Zn₂CoMnO₄ (Pc)
functional: r2SCAN+U
bulk modulus: 139 GPa

CoPdZn₂ (P4/mmm)
functional: r2SCAN
bulk modulus: 152 GPa

CaLa₃Mn₂TiNbO₁₂ (P2₁)
functional: r2SCAN+U
bulk modulus: 153 GPa

CoBe₃O (P4̄m2)
functional: r2SCAN
bulk modulus: 160 GPa

strontium triarsenide (C2/m)
functional: r2SCAN+rVV10
bulk modulus: 45 GPa

MgMoN₂ (R3m)
functional: r2SCAN
bulk modulus: 260 GPa

V₆BiP (F4₁32)
functional: r2SCAN
bulk modulus: 186 GPa

AlBO3 (C2/c)
functional: r2SCAN
bulk modulus: 265 GPa
lab value: AlBO3 (R-3c): bulk modulus = 207.2 GPa (synchrotron powder XRD in a diamond anvil cell at room temperature)

MnScMoO₄ (Imma)
functional: r2SCAN+U
bulk modulus: 158 GPa

rhombohedral ferric fluoride (R3̄c)
functional: r2SCAN+U
bulk modulus: 25 GPa
lab value: bulk modulus = 12 GPa (powder, high-pressure energy-dispersive X-ray diffraction)

YFe (Pnma)
functional: PBEsol
bulk modulus: 87 GPa

Sc₃TiPd₄Sb₄ (P4̄3m)
functional: r2SCAN
bulk modulus: 107 GPa